InAl2Sb3 (space group Pmn21) by hybrid DFT (HSE06) → computed band gap E_g 1.33 eV
rhombohedral Al4 As4 S1 Zn1 (space group R3m, rhombohedral) by hybrid DFT (HSE06) → computed band gap E_g 2.17 eV
Na2MgZnSTe2 (space group Cm) by DSH+SOC → computed band gap E_g 3.26 eV
orthorhombic Co1 N2 Ti4 Zn1 (space group Amm2, orthorhombic), +2.4% biaxial strain in the (010) plane, other dimensions held by HISS → computed band gap E_g 0.00 eV
orthorhombic Cu1 S1 Se1 Y1 (space group Cmm2, orthorhombic) by hybrid DFT (HSE06) → computed band gap E_g 1.99 eV
rhombohedral Al1 N7 Sc6 (space group R-3, rhombohedral) by hybrid DFT (HSE06) → computed band gap E_g 1.20 eV
Sc3RuLiAg (space group I4/mmm) by DFT (LDA) → computed band gap E_g 0.00 eV
monoclinic Cd1 Ge1 Li2 Se2 Te2 (space group C2, monoclinic) by DD-RSH-CAM → computed band gap E_g 2.25 eV
monoclinic ordered In0.25Al0.75P0.5Sb0.5 (space group Cm, monoclinic), +2% biaxial strain in the (001) plane by hybrid DFT (HSE06) → computed band gap E_g 1.59 eV
monoclinic Cd1 Mg4 O6 Zn1 (space group P2/m, monoclinic) by HISS → computed band gap E_g 5.20 eV
InAl4Sb3As2 (space group I-4m2) by hybrid DFT (HSE06) → computed band gap E_g 1.61 eV
cubic Ag1 Al1 Pt1 W1 (space group F-43m, cubic) by DFT (r2SCAN) → computed band gap E_g 0.00 eV
tetragonal ordered BeSe0.25Te0.75 (space group P-4m2, tetragonal), at 2 GPa by hybrid DFT (HSE06) → computed band gap E_g 2.53 eV
orthorhombic Al2 Ga1 P3 (space group Immm, orthorhombic) by WC → computed band gap E_g 0.00 eV
monoclinic C3 Cd2 N6 Zn1 (space group C2/m, monoclinic) by DD-RSH-CAM → computed band gap E_g 4.61 eV
rhombohedral Cd1 Pb3 S1 Te3 (space group R3m, rhombohedral) by r2SCAN0 → computed band gap E_g 1.64 eV
tetragonal Au1 In1 O4 Ra2 (space group P4/mmm, tetragonal) by hybrid DFT (HSE06) → computed band gap E_g 2.72 eV
monoclinic Au1 Cu1 Zn4 (space group C2/m, monoclinic) by DFT (r2SCAN) → computed band gap E_g 0.00 eV
rock-salt GaTe by BEEF-vdW → computed band gap E_g 0.00 eV; vs experiment: GaTe (C2/m): band gap 1.79 eV (roughly, extrapolated from 10 K, by photoreflectance, on a single crystal)
rhombohedral C1 Ge1 Si6 (space group R3m, rhombohedral), +2.4% uniaxial strain along [1-100] by GFN1-xTB (tight binding) → computed band gap E_g 0.00 eV
tetragonal ordered Mg0.4Hg0.2Zn0.4Se (space group I-4m2, tetragonal), at 2 GPa by hybrid DFT (HSE06) → computed band gap E_g 2.01 eV
BaScAu2 (space group P4/mmm) by MS-B86bl → computed band gap E_g 0.00 eV
kesterite-type Cu2ZnSnS4, -2.4% biaxial strain in the (001) plane by BEEF-vdW → computed band gap E_g 0.20 eV
monoclinic As1 Au1 Sn1 (space group C2, monoclinic) by B1WC → computed band gap E_g 0.51 eV
trigonal Nb1 W5 (space group P-3m1, trigonal) by SG4 → computed band gap E_g 0.00 eV
rhombohedral Cr1 F6 Y1 (space group R-3, rhombohedral) by PBE0 → computed band gap E_g 6.60 eV
hexagonal Ga1 Ge1 La2 Si2 (space group P-6m2, hexagonal) by hybrid DFT (HSE06) → computed band gap E_g 0.00 eV
Rb2CuAuC4 (space group Pmmm), at 1.5 GPa by hybrid DFT (HSE06) → computed band gap E_g 2.89 eV
chalcopyrite BeSiN2 (space group I-42d, tetragonal), +2% biaxial strain in the (110) plane by hybrid DFT (HSE06) → computed band gap E_g 4.88 eV
La2Pt2SbP (space group P3m1) by hybrid DFT (HSE06) → computed band gap E_g 0.00 eV
tetragonal Ag1 Mn4 Nb6 Pd1 (space group I4/mmm, tetragonal) by hybrid DFT (HSE06) → computed band gap E_g 0.00 eV
hexagonal Ag1 Ti1 (space group P-6m2, hexagonal) by r2SCAN+rVV10 → computed band gap E_g 0.00 eV